Calculated properties

r²SCAN predicts that Mn₃S₂Te₂Zn [Pm] has a formation energy of -0.82 eV/atom. GAM gives Bi2Se2Te [Immm] a formation energy of -0.19 eV/atom. As measured, Bi2Se2Te (R-3m) has a formation enthalpy of -128 kJ/mol. r²SCAN gives AuNiS₂ [R-3m] a formation energy of -0.32 eV/atom. optB86b-vdW gives Al₂AsIn₂Sb₃ [R3m] (remark: doubtful: it includes the strain energy of another functional's geometry) a formation energy of -0.12 eV/atom. PET-OMat-S (machine-learned potential) gives FeZn₂Zr₃ [P4/mmm] a formation energy of -0.25 eV/atom. RPA@r2SCAN gives Al₄PdRu₃ [Im-3m] a formation energy of -0.76 eV/atom. r2SCAN+D4 gives AsCl₅Rb₂ [I4mm] a formation energy of -1.60 eV/atom. r2SCAN+D3(BJ)-ATM predicts that SrIr2Zn [R-3m] has a formation energy of -0.28 eV/atom. r²SCAN predicts that Ni2In-type magnesium silicide has a formation energy of 0.18 eV/atom. Measurements on Mg2Si (Fm-3m) find a formation enthalpy of -67 kJ/mol. GGA-PBEsol gives Hf₂InZr [P4/mmm] a formation energy of -0.13 eV/atom. SCAN predicts that LaLuPS [R3m] (remark: doubtful: it includes the strain energy of another functional's geometry) has a formation energy of -2.07 eV/atom. r2SCAN+D3(BJ)-ATM gives AsCdPSn [R3m] a formation energy of -0.13 eV/atom. r2SCAN+SOC gives AuAg [I41/amd] a formation energy of -0.07 eV/atom. As measured, Ag0.5Au0.5 (alloy, Fm-3m) has a formation enthalpy of -0.95 kcal/mol (solid solution). r²SCAN predicts that RhPt3 [Pm-3m] has a formation energy of -0.01 eV/atom. GGA-PBEsol predicts that GaInS₂Te [Cc] has a formation energy of -0.47 eV/atom. HSE06 predicts that MgPb₂S₄Sn [Pmm2] (remark: doubtful: it includes the strain energy of another functional's geometry) has a formation energy of -0.71 eV/atom. r²SCAN predicts that Pb4CGe3 [Amm2] has a formation energy of 0.46 eV/atom. PET-OMat-S (machine-learned potential) gives Mg2Cd2S3Se [P3m1] a formation energy of -1.01 eV/atom. GGA-PBEsol predicts that As₃Ga₂In₄N₃ [P3m1] has a formation energy of 0.05 eV/atom. PET-OMat-S (machine-learned potential) predicts that Ir₂NiRh [I-4m2] has a formation energy of -0.02 eV/atom. GGA-PBEsol predicts that C15b HfNi₅ has a formation energy of -0.35 eV/atom. LDA gives C₃GeSi₃Sn [Pmm2] (remark: doubtful: it includes the strain energy of another functional's geometry) a formation energy of 0.16 eV/atom. LDA predicts that Mg2PtAl [P63/mmc] has a formation energy of -0.73 eV/atom. HSE06+D3(BJ) gives AlSSeTl [Pm] a formation energy of -0.54 eV/atom.